DFT-r2SCAN run on NbIrAl2 (space group P4/mmm) finished: calculated E_gap = 0.00 eV
PBEsol+SOC run on CuPdAg4 (space group Pmmm) finished: calculated E_gap = 0.00 eV
DFT-HSE06 run on PdSn (space group Cmcm) finished: calculated E_gap = 0.00 eV [experiment: PdSn (B31, Pnma): band gap 0 eV (a metal, no gap)]
mBJ run on SrAuSb (space group P63/mmc) finished: calculated E_gap = 0.00 eV
CAM-B3LYP run on ilmenite-type CaSnO3, -3% strain applied along the [11-20] axis (remark: doubtful: the step to a band edge, which was taken from another method's bands, may not hold here) finished: calculated E_gap = 8.00 eV [experiment: unstrained CaSnO3 (R-3): band gap 4.4 eV (powder, optical absorption)]
DFT-PBEsol run on TiPtSi (space group P63mc), in the TiCoSi lattice finished: calculated E_gap = 0.00 eV
revM06 run on GaAl3P2As2 (space group Amm2) finished: calculated E_gap = 3.25 eV
DFT-HSE06 run on TlSe-type TlInTe2 (space group I4/mcm) finished: calculated E_gap = 0.69 eV [experiment: band gap 0.86 eV (indirect)]
HISS run on Mg2AgAlSe4 (space group I-42m), +2.4% (001) biaxial strain, out-of-plane dimension fixed finished: calculated E_gap = 3.12 eV
DFT-PBEsol run on ZnAl2Se4 (space group P-42m) finished: calculated E_gap = 2.06 eV [experiment: ZnAl2Se4 (I-4): band gap 3.52 eV (13 K, optical energy gap)]
AM05 run on BaYZn2Ge2 (space group P-3m1), in the BaCaZn2Ge2 lattice finished: calculated E_gap = 0.00 eV
DFT-r2SCAN run on MgZn4SeTe4 (space group Imm2) finished: calculated E_gap = 1.82 eV
ωB97X run on SiC (space group P-6m2) finished: calculated E_gap = 7.18 eV [experiment: SiC (2H, P63mc): band gap 3.2 eV]
B3LYP run on Mg3ZnO4 (space group Cmmm) finished: calculated E_gap = 5.72 eV
DFT-r2SCAN run on LiAl2NbO6 (space group R3) finished: calculated E_gap = 4.01 eV
DFT-PBEsol run on Ta2V5 (space group I4/mmm) finished: calculated E_gap = 0.00 eV